Calculated properties

Task: estimate the GGA-PBEsol result for Ti2MoN3 in I4/mmm.
Answer: lattice constant a 2.995 Å, lattice constant c 12.71 Å, density 6.808 g/cm³, mean distance to the nearest neighbour 2.100 Å, shortest distance from N to its first shell of neighbours 2.096 Å and longest distance from N to its first shell of neighbours 2.158 Å

Task: estimate the GGA-PBE result for NbMnFe4 in P-6m2 (under biaxial strain of +3% in the (0001) plane).
Answer: lattice constant a 4.898 Å, lattice constant c 7.664 Å, density 7.743 g/cm³, mean distance to the nearest neighbour 2.513 Å, shortest distance from Mn to its first shell of neighbours 2.773 Å and longest distance from Mn to its first shell of neighbours 2.971 Å

Task: estimate the GGA-PBEsol result for FeNiB2 in Pmc2_1 (+1.6% axial strain in the [010] direction).
Answer: lattice constant a 3.025 Å, lattice constant b 3.964 Å, lattice constant c 5.151 Å, density 7.321 g/cm³, mean distance to the nearest neighbour 1.961 Å and shortest distance from B to its first shell of neighbours 1.835 Å

Task: estimate the GGA-PBEsol result for Zn2SeTe in P2 (+2.4% biaxial strain in the (100) plane).
Answer: lattice constant a 6.964 Å, lattice constant b 4.206 Å, lattice constant c 9.498 Å, density 6.041 g/cm³, mean distance to the nearest neighbour 2.538 Å and shortest distance from Te to its first shell of neighbours 2.633 Å

Task: estimate the r²SCAN result for Hf2TiVN4 in P4mm (at 4 GPa).
Answer: lattice constant a 3.084 Å, lattice constant c 8.727 Å, density 10.24 g/cm³, mean distance to the nearest neighbour 2.071 Å, shortest distance from Hf to its first shell of neighbours 2.071 Å and longest distance from Hf to its first shell of neighbours 2.354 Å

Q: What does GGA-PBE give for Y2AlN3 in P-3m1 (under 3 GPa)?
A: The lattice constant a is 3.295 Å, the lattice constant c is 7.933 Å, the density is 5.496 g/cm³, the mean distance to the nearest neighbour is 2.289 Å and the mean distance from the Y site to its 6 nearest neighbours is 2.379 Å.

Q: What does GGA-PBE give for marcasite FeS2 in Pnnm?
A: The lattice constant a is 4.437 Å, the lattice constant b is 5.411 Å, the lattice constant c is 3.390 Å, the density is 4.895 g/cm³, the mean distance to the nearest neighbour is 2.228 Å and the shortest distance from S to its first shell of neighbours is 2.228 Å.
Experimentally, it has a = 4.445, b = 5.425, c = 3.386 Å (diffraction, on the paper's own axes) and a density of 4.9 g/cm³ (marcasite, specific gravity).

Q: What does r²SCAN give for MoSi7C8 in R3m (-0.5% axial strain in the [0001] direction)?
A: The lattice constant a is 3.089 Å, the lattice constant c is 61.62 Å, the density is 3.802 g/cm³, the mean distance to the nearest neighbour is 1.893 Å, the shortest distance from Mo to its first shell of neighbours is 2.006 Å and the longest distance from Mo to its first shell of neighbours is 2.105 Å.

Q: What does r²SCAN give for SnGe4SeTe4 in Cm (under biaxial strain of +1% in the (010) plane)?
A: The lattice constant a is 7.871 Å, the lattice constant b is 4.181 Å, the lattice constant c is 17.46 Å, the density is 5.807 g/cm³, the mean distance to the nearest neighbour is 2.776 Å and the shortest distance from Te to its first shell of neighbours is 2.808 Å.

Task: estimate the rev-vdW-DF2 result for Pb4SSe2Te in Pmm2 (-3% biaxial strain in the (001) plane).
Answer: lattice constant a 4.264 Å, lattice constant b 12.72 Å, lattice constant c 4.294 Å, density 8.177 g/cm³, mean distance to the nearest neighbour 2.938 Å and shortest distance from Pb to its first shell of neighbours 2.837 Å

Q: What does GGA-PBEsol give for TiIrO4 in Cmmm (+0.5% uniaxial strain along [001])?
A: The lattice constant a is 6.401 Å, the lattice constant b is 6.435 Å, the lattice constant c is 3.075 Å, the density is 7.972 g/cm³, the mean distance to the nearest neighbour is 1.970 Å and the shortest distance from Ir to its first shell of neighbours is 1.969 Å.

Q: What does GGA-PBE give for 15R-SiC in R3m?
A: The lattice constant a is 3.092 Å, the lattice constant c is 37.95 Å, the density is 3.179 g/cm³ and the mean distance to the nearest neighbour is 1.893 Å.
Experimentally, it has a = 3.073 Å (15R) and a density of 3.2151 g/cm³ (15R, 298 K, from lattice parameters).

Q: What does DFT-LDA give for Zn5S4Te in I-4m2 (-1.5% biaxial strain in the (001) plane)?
A: The lattice constant a is 3.807 Å, the lattice constant c is 27.53 Å, the density is 4.850 g/cm³, the mean distance to the nearest neighbour is 2.329 Å, the shortest distance from Zn to its first shell of neighbours is 2.306 Å and the longest distance from Zn to its first shell of neighbours is 2.535 Å.

Q: What does GGA-PBE give for Cu2In5 in I4/mmm (under 2 GPa)?
A: The lattice constant a is 3.258 Å, the lattice constant c is 27.92 Å, the density is 7.856 g/cm³, the mean distance to the nearest neighbour is 2.957 Å, the shortest distance from In to its first shell of neighbours is 2.827 Å and the longest distance from In to its first shell of neighbours is 3.380 Å.

Task: estimate the PBE+D3(BJ) result for W2MoVS8 in Pmm2 (-1% biaxial strain in the (010) plane).
Answer: lattice constant a 3.120 Å, lattice constant b 11.94 Å, lattice constant c 5.409 Å, density 6.354 g/cm³, mean distance to the nearest neighbour 2.374 Å and shortest distance from V to its first shell of neighbours 2.339 Å

Q: What does r²SCAN give for Ti4AlC2As in P-6m2 (+3% uniaxial strain along [1-100])?
A: The lattice constant a is 3.187 Å, the lattice constant c is 12.82 Å, the density is 4.774 g/cm³, the mean distance to the nearest neighbour is 2.286 Å, the shortest distance from Ti to its first shell of neighbours is 2.127 Å and the longest distance from Ti to its first shell of neighbours is 2.189 Å.